Compound; Symmetry; observed; Method; Remark; Result
C₁₂H₁₁IO; #2; -; HSE06 hybrid DFT; -; "calculated direct band gap 4.62 eV; calculated E_g (with SOC) 4.50 eV; calculated direct gap E_g,dir with spin-orbit coupling included 4.56 eV"
BaPb2MnCl8; P2/m; -; HSE06 hybrid DFT; -; "calculated direct band gap 4.25 eV; calculated E_g (with SOC) 3.66 eV"
Pr6Ti2O6S7; P21/m; -; HSE06 hybrid DFT; 4f levels left out; calculated direct band gap 2.02 eV
Ca2VN3; Cmc21; -; HSE06 hybrid DFT; -; "calculated direct band gap 3.07 eV; calculated E_g (with SOC) 2.94 eV"
zinc-blende magnesium telluride; -; band gap = 3.5 eV (quoted in the Experimental column of Table 1); HSE06 hybrid DFT; -; "calculated direct band gap 3.33 eV; calculated E_g (with SOC) 3.05 eV; calculated direct gap E_g,dir with spin-orbit coupling included 3.05 eV"
MgCl₂·4H₂O; #60; -; HSE06 hybrid DFT; -; "calculated direct band gap 6.96 eV; calculated E_g (with SOC) 6.96 eV"
PuSeBr; #59; -; HSE06 hybrid DFT; -; calculated direct band gap 2.58 eV
C₂H₆BaN₈O₄; #15; -; HSE06 hybrid DFT; -; "calculated direct band gap 5.20 eV; calculated E_g (with SOC) 5.16 eV"
RaGa₂Sb₂O₇; #155; -; r2SCAN meta-GGA; -; "calculated direct band gap 3.90 eV; calculated E_g (with SOC) 3.71 eV"
Y₂SiI₂; #166; -; HSE06 hybrid DFT; -; "calculated direct band gap 0.90 eV; calculated E_g (with SOC) 0.37 eV; calculated direct gap E_g,dir with spin-orbit coupling included 0.90 eV"
C₁₀H₁₄MnN₄O₈; #2; -; HSE06 hybrid DFT; -; calculated direct band gap 2.66 eV
Cs₅AmO₆; #12; -; HSE06 hybrid DFT; -; calculated direct band gap 1.98 eV